Simulation summary

rhombohedral sodium magnesium scandium selenide NaMgScSe₃ (space group R3m) by hybrid DFT (HSE06) → computed direct gap Eg^dir 3.12 eV
PbSn2Te3 (space group Cmc21) by hybrid DFT (HSE06) → computed direct gap Eg^dir 0.92 eV
Ba2ReO5 (space group Pnma) by hybrid DFT (HSE06) → computed direct gap Eg^dir 1.42 eV
GaAlF6 (space group C2/m) by hybrid DFT (HSE06) → computed direct gap Eg^dir 8.78 eV, computed Eg (with SOC) 8.78 eV
orthorhombic iron gallium nitride FeGa₃N₄ (space group Pmm2) by hybrid DFT (HSE06) → computed direct gap Eg^dir 3.29 eV
orthorhombic aluminium titanate (space group Pnma) by hybrid DFT (HSE06) → computed direct gap Eg^dir 4.52 eV
monoclinic Sc₂Si₄O₁₁ (space group C2/c) by HSEsol → computed direct gap Eg^dir 7.02 eV, density 3.34 g/cm3, ΔE vs. competing phases 32 meV/atom
tetragonal thallium palladium iodide Tl₄PdI₆ (space group P4/mnc) by hybrid DFT (HSE06) → computed direct gap Eg^dir 1.42 eV
Ba2GeP2N6 (space group C2221) by hybrid DFT (HSE06) → computed direct gap Eg^dir 4.60 eV
orthorhombic SnCa₂GeTe₄ (space group Imma) by hybrid DFT (HSE06) → computed direct gap Eg^dir 0.49 eV
tetragonal Zn₃GeP₂Se₂ (space group I4̄2d) by hybrid DFT (HSE06) → computed direct gap Eg^dir 1.57 eV, computed Eg (with SOC) 1.48 eV
SnGe4Te5 (space group Cm) by hybrid DFT (HSE06) → computed direct gap Eg^dir 0.74 eV
antiperovskite potassium auride oxide by hybrid DFT (HSE06) → computed direct gap Eg^dir 1.53 eV
monoclinic rubidium bismuth oxide RbBiO₂ (space group C2/c) by hybrid DFT (HSE06) → computed direct gap Eg^dir 3.05 eV, computed Eg (with SOC) 2.99 eV
tetragonal lithium beryllium tin telluride Li₂BeSnTe₄ (space group I4̄2m) by r2SCAN+rVV10 → computed direct gap Eg^dir 0.75 eV
trigonal AlSi₃C₃N (space group P3m1) by hybrid DFT (HSE06) → computed direct gap Eg^dir 4.58 eV, density 3.24 g/cm3, ΔE vs. competing phases 26 meV/atom
triclinic lutetium zirconium oxide Lu₄Zr₃O₁₂ (space group P1̄) by hybrid DFT (HSE06) → computed direct gap Eg^dir 5.97 eV, computed Eg (with SOC) 5.83 eV
baddeleyite-type TiO2 (space group P21/c) by hybrid DFT (HSE06) → computed direct gap Eg^dir 4.02 eV, density 4.61 g/cm3 [experimental value: density 4.72 g/cm³ (akaogiite); TiO2 (anatase, I41/amd): smallest direct gap 3.5 eV]
tetragonal Cd₂CuTlSb₂S₆ (space group I4̄2m) by hybrid DFT (HSE06) → computed direct gap Eg^dir 2.25 eV
α-bismuth niobate by r2SCANh → computed direct gap Eg^dir 4.37 eV, density 7.29 g/cm3 [experimental value: BiNbO4 (P-1): band gap 3.36 eV (powder, diffuse reflectance); BiNbO4 (phase not stated): density 7.297 g/cm³ (from XRD lattice parameters)]
monoclinic bismuth pyrotitanate (space group P2₁) by hybrid DFT (HSE06) → computed direct gap Eg^dir 3.92 eV [experimental value: Bi2Ti2O7 (Fd-3m): band gap 2.9 eV (powder)]
Sm3Au3Bi4 (space group I-43d) by hybrid DFT (HSE06) (remark: 4f levels left out) → computed direct gap Eg^dir 0.82 eV
triclinic H₈SiBC₄N (space group P1̄) by hybrid DFT (HSE06) → computed direct gap Eg^dir 2.10 eV
zincblende cadmium selenide (space group F4̄3m) by hybrid DFT (HSE06) → computed direct gap Eg^dir 1.52 eV [experimental value: band gap 1.7 eV (zincblende, 300 K)]